Calculated properties

orthorhombic Al2 In2 N1 P3 in Pmm2
functional: r²SCAN
volume per atom: 20.0 Å³/atom

orthorhombic Ag1 Mg1 Sr2 in Amm2
functional: LDA
volume per atom: 32.2 Å³/atom

AlIn3P4 in P-43m
functional: r²SCAN
volume per atom: 24.3 Å³/atom

rhombohedral Co1 Hf1 Ni1 Si3 in R3m, at a pressure of 6 GPa
functional: PET-OMat-S (machine-learned potential)
volume per atom: 14.1 Å³/atom

rhombohedral Bi2 S2 Se1 in R3̄m, [11̄00] axis strained uniaxially by +0.8%
functional: rVV10
volume per atom: 28.0 Å³/atom

orthorhombic Al1 B1 N2 in Pmc2₁, at a pressure of 6 GPa
functional: LDA
volume per atom: 7.7 Å³/atom

Ti₃C₂Sn MAX phase
functional: HISS
volume per atom: 12.9 Å³/atom

trigonal ordered AlAs₀.₅Sb₀.₅ in P3m1, -1% (0001) biaxial strain
functional: MACE-MPA-0 (machine-learned potential)
volume per atom: 26.0 Å³/atom

trigonal Ba3 Hf1 O9 Ti1 Zr1 in P3m1
functional: r²SCAN
volume per atom: 14.0 Å³/atom

cubic Ag1 Ti3 in Pm3̄n
functional: LDA
volume per atom: 15.8 Å³/atom
measured: Ag1 Ti3 (P4/mmm): volume 17.31 Å³/atom (diffraction)

cubic Gd3 O1 Sc1 in Pm3̄m, +1.2% (001) biaxial strain
functional: HSE06
remark: not the ground state
volume per atom: 25.0 Å³/atom

monoclinic Au1 Li5 O4 in C2/m
functional: r²SCAN
volume per atom: 10.1 Å³/atom

orthorhombic Al2 Ga1 P3 in C222
functional: GFN1-xTB (tight binding)
volume per atom: 21.8 Å³/atom

TiHfNiAu in P4mm
functional: optB88-vdW
volume per atom: 16.5 Å³/atom

orthorhombic Ba1 Mo2 O4 in Cmcm
functional: r²SCAN
volume per atom: 12.5 Å³/atom

tetragonal ordered Cs₀.₅Rb₀.₅HBr₂ in I422
functional: r²SCAN
volume per atom: 33.1 Å³/atom

GeC in P-6m2, -3% biaxial strain in the (0001) plane
functional: r²SCAN
volume per atom: 11.5 Å³/atom

LaRh2Zn2B in P4/mmm
functional: LAK
volume per atom: 17.1 Å³/atom

Hg5Se4Te in R3m, -2.4% uniaxial strain along [0001]
functional: GGA-PBEsol
volume per atom: 29.7 Å³/atom

rhombohedral Al1 Se1 in R3̄m
functional: PBEsol+D3
volume per atom: 24.1 Å³/atom

Hf4RhIn in P4/mmm
functional: GGA-PBEsol
volume per atom: 19.9 Å³/atom

trigonal ordered Sn₀.₅Ge₀.₅ in P3̄m1
functional: GFN1-xTB (tight binding)
volume per atom: 28.5 Å³/atom

trigonal As4 B1 Ga1 Sb2 in P3m1
functional: HSE06
volume per atom: 25.4 Å³/atom

orthorhombic Cu1 Ir3 in Cmmm, [100] axis strained uniaxially by -2.4%
functional: PET-OMat-S (machine-learned potential)
volume per atom: 13.9 Å³/atom